Computed values

1. orthorhombic B$_{2}$TaV (Pmc2$_{1}$): r²SCAN formation energy -0.86 eV atom⁻¹
2. triclinic LiSe$_{2}$Si (P$\bar{1}$): r2SCANh formation energy -0.88 eV atom⁻¹
3. L12 Pt$_{3}$Sc (Pm$\bar{3}$m): r²SCAN formation energy -1.12 eV atom⁻¹; vs experimental value: formation enthalpy = -380 kJ/mol
4. tetragonal ordered Hf$_{0.8}$Ti$_{0.2}$C (I4/m): r²SCAN formation energy -1.03 eV atom⁻¹